DFT results

Task: estimate the BLYP result for ZnHgCd2Te4 in P3m1.
Answer: ΔEf -0.44 eV atom⁻¹

Q: What does HSE06 give for Pb2Ru in I4/mcm?
A: The θD from elastic constants is 221.9 K.

Q: What does PBEsol give for Ga2MoWO8F2 in P-4m2 (+1.6% uniaxial strain along [100], other dimensions held)?
A: The lowest zone-centre optic mode frequency (negative when imaginary) is -31.75 cm-1.

Task: estimate the PBEsol result for SnAlNi in F-43m (remark: without LO-TO splitting).
Answer: highest phonon wavenumber at q = 0 (without LO–TO splitting) 248 cm-1

Q: What does HSE06 give for HfCdO3 in R3c?
A: The average volume per atom is 12.8 Å^3/atom.

Task: estimate the PBEsol result for Co2NbTaSiGe in I-4.
Answer: bulk modulus B 208 GPa

Q: What does PET-OMAD-S (machine-learned potential) give for InAlCd4Sr2Si2 in C2 (at a pressure of 1 GPa) (remark: without LO-TO splitting)?
A: The highest phonon wavenumber at q = 0 (without LO–TO splitting) is 328 cm-1.

Task: estimate the MS1 result for SrK2I4 in C2/m.
Answer: average volume per atom 49.3 Å^3/atom

Q: What does WC give for CaPdNiP2 in I-4m2?
A: The average volume per atom is 15.2 Å^3/atom.

Task: estimate the PBEsol result for Al5Rh2Ru3 in P2/m.
Answer: ΔEf -0.84 eV atom⁻¹

Task: estimate the LDA result for MnLaSi2 in Cmcm.
Answer: magnetic moment per atom 0.49 Bohr magnetons per atom
Measurements on it find a saturation moment per atom of 0.45 μB (powder, 4.2 K, magnetisation extrapolated to infinite field).

Task: estimate the r²SCAN+D3(BJ) result for MoSi5Sn6 in P3m1.
Answer: ΔEf 0.40 eV atom⁻¹